Calculated properties

Formula  Space group  System  Functional  Remark  Result  experiment
rutile VO2  P42/mnm  +2.4% uniaxial strain along [110]  PBEsol+SOC  -  magnetic moment 0.33 μ_B/atom  -
Na2TeF6  P-31m  P-31m chemical order, 33% hetero-pairs  MS2  -  calculated band-gap energy 2.29 eV  -
NaF2H  R-3m  -  PET-MAD-S 1.6 (machine-learned potential)  -  formation energy from the elements -2.40 eV per atom  formation enthalpy = -920.5 kJ/mol, or -2.385 eV/atom (298.15 K, evaluated thermochemical table)
half-Heusler TiPtGe  F-43m  -  DFT-r2SCAN  -  conduction-band effective mass 0.57 m_0  -
Ta3NbMo2  I4/mmm  +0.5% biaxial strain in the (001) plane  MACE-MPA-0 (machine-learned potential)  -  cell volume per atom 17.4 Å³ per atom  -
CdBe2S2Se  R3m  -  DFT-PBEsol  -  C13 42.19 GPa; C33 181.5 GPa; C44 28.05 GPa; Poisson's ratio (Voigt–Reuss–Hill average) 0.293; aggregate compressional wave velocity VP 5.339 km/s; transverse elastic wave velocity in the polycrystal 2.890 km/s  -
vanadium titanium rhenium sulfide V2TiReS8  Pm  -  DFT (LDA)  doubtful: it includes the strain energy of another functional's geometry  formation energy from the elements -1.26 eV per atom  -
Co2Pd2Cu  I4mm  -  PET-OMat-S (machine-learned potential)  -  cell volume per atom 12.9 Å³ per atom  -
Mn2AlAu  P4/mmm  on the lattice of Mn2AlZn  DFT-PBEsol  doubtful  E_MAE (easy axis > 0) 1.844 meV per atom; uniaxial magnetocrystalline anisotropy constant Ku (positive for easy axis) 23.58 MJ/m³  -
LiHg2AlSe4  I-4  -  HSE12+SOC  -  calculated min. direct gap 2.015 eV; harmonic mean of the directional hole effective masses 0.371 m_0; Voigt–Reuss–Hill shear modulus 18.98 GPa; aggregate Young's modulus Y (VRH) 50.09 GPa; C11 62.24 GPa; C12 39.93 GPa  -
CN2OSe2  P212121  -  r²SCAN+D3(BJ)  -  optical transition energy (median) 5.582 eV  -
Pb3C  Cmme  -  DFT-HSE06  -  cell volume per atom 25.9 Å³ per atom  -
Ca2MgAg4In3 intermetallic  P-4m2  -  DFT (LDA)  -  DOS within ~0.2 eV of EF 0.508 states/eV per atom  -
Ba3Sc2Cr2As2O5  I4/mmm  -3% equibiaxial strain in (100)  DFT-HSE06  -  maximum atom-resolved spin moment 3.584 μ_B  -
ordered HfRuSi0.5Ge1.5  Amm2  -  mBEEF  -  DOS within ~0.2 eV of EF 0.291 states/eV per atom  -
ZrGaAl2 intermetallic  P4/mmm  -  vdW-DF2  -  bulk modulus K 80 GPa  -